crystal, space group, theory, remark, top zone-centre optical mode [cm^-1], observed
NiAs-type barium oxide, "P6₃/mmc, No. 194", DFT-LDA, without LO-TO splitting, 438, BaO (Fm-3m): highest zone-centre phonon = 146 cm⁻¹ (infrared TO mode)